Calculated properties

Within HSE06, PbVAsO6 (P312, no. 149) is found to have a computed width of the largest electronic gap close to EF of 1.460 eV and a computed E_gap (HOMO-LUMO) of 1.460 eV.
Ga-site Cd (Cd(Ga)) (site 2 of 2) in Ga3BP4 (P-4m2, no. 115) (1 in 12) was studied in optB88-vdW, where its computed width of the largest electronic gap close to EF equals 0.438 eV and its computed E_gap (HOMO-LUMO) equals 0.000 eV.
Within DD-PBE0, Pb5SnS4Se2 (Pm, no. 6) is found to have a computed width of the largest electronic gap close to EF of 0.532 eV and a computed E_gap (HOMO-LUMO) of 0.532 eV.
Experiment gives FeVO4 (P-1) an optical gap of 2.1 eV and an ordered moment of 4.51 μB (for Fe, the largest of three sites, along the ellipse's major axis, at 2 K, by neutron diffraction). Within PBE0-1/3, FeVO4 (I-4m2, no. 119) is found to have a computed width of the largest electronic gap close to EF of 5.649 eV, a computed E_gap (HOMO-LUMO) of 5.649 eV and a maximum local spin moment of 4.062 μB.